| formula | space group | method | remark | E_form [eV atom⁻¹] | measured |
|---|---|---|---|---|---|
| CuPt-ordered In2PAs | R3m | PET-OMat-S (machine-learned potential) | - | -0.22 | - |
| Ba2LaO6Ta | C2/m | MACE-MPA-0 (machine-learned potential) | - | -3.25 | - |
| Cu2Si4TaY | P4mm | LAK | doubtful: it includes the strain energy of another functional's geometry | -0.26 | - |
| AuCl6Cu5 | P3m1 | DFT (LDA) | - | -0.43 | - |
| HfO5W | Pmn21 | RPBE | doubtful: it includes the strain energy of another functional's geometry | -2.45 | - |
| ordered TaSi1.5Ge1.5C | R3m | PET-OMat-S (machine-learned potential) | - | 0.32 | - |
| ordered Rb0.5K0.5PbI3 | P4/mmm | DFT (PBE) | - | -1.09 | - |
| Mg2GaAl3O8 | Cm | PBE+D3(BJ) | doubtful: it includes the strain energy of another functional's geometry | -2.59 | - |
| PtHg4 | Im-3m | DFT (LDA) | - | 0.14 | formation enthalpy = -82 kJ/mol (quoted) |
| NbO6ScSr2 | P4/mmm | PW91 | - | -3.12 | - |
| Pt7Si8Zr | Pm | SCAN | doubtful: it includes the strain energy of another functional's geometry | -0.76 | - |
| Ag3Cu3Sn2 | Pm | PET-OMAD-S (machine-learned potential) | - | 0.02 | - |
| ordered PbZr0.5Ti0.5O3 | P4/mmm | WC | doubtful: it includes the strain energy of another functional's geometry | -2.40 | - |
| CoCs2F12Mn3 | R-3m | PBE+U | - | -2.86 | - |
| GaBi (gallium bismide) | P4/nmm | DFT (PBE) | - | 0.04 | - |
| HfO8Si2Sn | I-4m2 | DFT (PBE) | - | -2.59 | - |
| GeIn2O7Si | Cm | SevenNet-l3i5 (machine-learned potential) | - | -1.94 | - |
| HfVO4 | P-4m2 | AM05 | doubtful: it includes the strain energy of another functional's geometry | -2.81 | - |
| InO6RbZr2 | I-42m | DFT (LDA) | - | -2.91 | - |
| MgPb4S3Se2 | Cm | DFT (r2SCAN) | - | -0.83 | - |
| Ga2Al3Sb2As3 | Cm | PET-OMat-S (machine-learned potential) | - | -0.30 | - |
| N6NbTa5 | P-6 | DFT (PBE) | - | -1.16 | - |
| Lu2ScTl9 | P-3m1 | MS2 | doubtful: it includes the strain energy of another functional's geometry | -0.19 | - |
| ordered Ge0.4Si0.6 | Imm2 | DFT (PBEsol) | - | 0.01 | - |